Simulation summary

ZrScGa4 (space group P6/mmm) by r2SCAN+SOC => formation enthalpy -0.6 eV/atom
fluorite-type MgF2 (space group Fm-3m) by r²SCAN => VRH shear modulus G 42.39 GPa, Hill-averaged Young's modulus 114.1 GPa, single-crystal elastic constant C11 310.0 GPa, single-crystal elastic constant C12 29.99 GPa, single-crystal elastic constant C44 13.28 GPa; vs experiment: MgF2 (P42/mnm): shear modulus = 54.7 GPa (298 K, ultrasonic pulse superposition), Young's modulus = 140 GPa (single crystal)
Bi4Au4Ba (space group I4/m, #87) by PET-OMat-S (machine-learned potential) => formation enthalpy -0.2 eV/atom
ordered Tl2Cd0.5Hg0.5S2 (space group P2/m, #10) by GGA-PBEsol => hole effective mass mh* harmonically averaged over directions 1.006 m₀, VRH shear modulus G 8.07 GPa, Hill-averaged Young's modulus 21.29 GPa, median of the energy distribution of optical transitions 3.311 eV, νH 0.319
Ga2CoHf (space group Cmcm, #63) by GGA-PBEsol => density of states N(E) averaged over approximately EF ± 0.2 eV 0.448 states/eV per atom
HfSe2I2 (space group P-1, #2) by PET-MAD-S 1.6+D3(BJ) (machine-learned potential) => volume 32 Å3/atom
In3Ga4P3Sb4 (space group R3m) by SevenNet-0+D3(BJ) (machine-learned potential) => volume 27 Å3/atom
K2Li2SrP2 (space group R-3m), -3% biaxial strain in the (0001) plane by GGA-PBEsol => volume 29 Å3/atom